Computed values

Ba$_2$HfTiO$_6$ (space group P4/mmm, #123), at 8 gigapascals
functional: DFT (PBE)
unit-cell parameter a: 5.712 Å
cell parameter along the c axis: 4.068 Å
density ρ: 7.470 g/cc
avg. NN distance r$_{NN}$: 2.163 Å
Hf-site bond length averaged over the 6 nearest neighbours: 2.062 Å

Sr2HfTiO6 (space group Pmm2), -1.5% biaxial strain in the (010) plane
functional: DFT (r2SCAN)
unit-cell parameter a: 3.966 Å
length of lattice vector b: 8.037 Å
cell parameter along the c axis: 3.996 Å
density ρ: 6.487 g/cc
avg. NN distance r$_{NN}$: 2.104 Å
shortest Ti–neighbor distance in the first coordination shell: 1.887 Å

TlInSSe (space group P4/mmm, #123)
functional: DFT (PBE)
unit-cell parameter a: 4.180 Å
cell parameter along the c axis: 5.849 Å
density ρ: 6.990 g/cc
avg. NN distance r$_{NN}$: 2.924 Å

DyTlVO$_4$ (space group P4/nmm, #129)
functional: PBE+U
unit-cell parameter a: 4.133 Å
cell parameter along the c axis: 12.27 Å

In$_4$Ga$_2$P$_3$Sb$_3$ (space group Cm, #8), (001)-plane biaxial strain: -1.6%
functional: DFT (PBEsol)
unit-cell parameter a: 13.85 Å
length of lattice vector b: 4.210 Å
cell parameter along the c axis: 12.31 Å
density ρ: 5.383 g/cc
avg. NN distance r$_{NN}$: 2.516 Å
shortest Ga–neighbor distance in the first coordination shell: 2.372 Å

InBP$_2$ (space group R3m, #160), (0001)-plane biaxial strain: -3.6%
functional: DFT (PBE)
unit-cell parameter a: 3.549 Å
cell parameter along the c axis: 19.29 Å
density ρ: 4.441 g/cc
avg. NN distance r$_{NN}$: 2.118 Å
shortest P–neighbor distance in the first coordination shell: 1.944 Å
maximum first-shell P–neighbour separation r$_{max}$: 2.136 Å

In$_2$AlP$_3$ (space group P3m1, #156), -0.8% [0001] uniaxial strain
functional: DFT (PBE)
unit-cell parameter a: 4.107 Å
cell parameter along the c axis: 9.976 Å
density ρ: 3.983 g/cc
avg. NN distance r$_{NN}$: 2.468 Å
shortest In–neighbor distance in the first coordination shell: 2.536 Å
maximum first-shell In–neighbour separation r$_{max}$: 2.573 Å

magnesium chromite (space group I4$_1$/amd, #141)
functional: DFT (r2SCAN)
unit-cell parameter a: 5.925 Å
cell parameter along the c axis: 8.259 Å
density ρ: 4.405 g/cc
avg. NN distance r$_{NN}$: 1.972 Å
shortest Mg–neighbor distance in the first coordination shell: 1.961 Å
maximum first-shell Mg–neighbour separation r$_{max}$: 1.961 Å
experimental value: a = 5.894, c = 8.315 Å (5.7 K, synchrotron X-ray powder diffraction); MgCr2O4 (Fd-3m): density = 4.43 g/cm³

Ba$_2$ZrTiO$_6$ (space group P4mm, #99)
functional: DFT (PBE)
unit-cell parameter a: 4.140 Å
cell parameter along the c axis: 8.228 Å
density ρ: 6.003 g/cc
avg. NN distance r$_{NN}$: 2.189 Å

Co$_{12}$Zn$_2$Sb$_3$P$_4$ (space group P$\bar{6}$, #174)
functional: DFT (PBE)
unit-cell parameter a: 9.597 Å
cell parameter along the c axis: 3.420 Å

GeSi9 (space group Cm)
functional: DFT (PBEsol)
unit-cell parameter a: 12.81 Å
length of lattice vector b: 3.868 Å
cell parameter along the c axis: 9.457 Å
density ρ: 2.651 g/cc
avg. NN distance r$_{NN}$: 2.358 Å
lattice angle β of the conventional cell: 119.5 deg

BiCoS$_3$ (space group P4mm, #99), +2% [001] uniaxial strain
functional: DFT (PBEsol)
unit-cell parameter a: 4.024 Å
density ρ: 6.228 g/cc
avg. NN distance r$_{NN}$: 2.307 Å
shortest Bi–neighbor distance in the first coordination shell: 2.831 Å
maximum first-shell Bi–neighbour separation r$_{max}$: 3.013 Å
⟨ε$_⊥$⟩: -0.907 %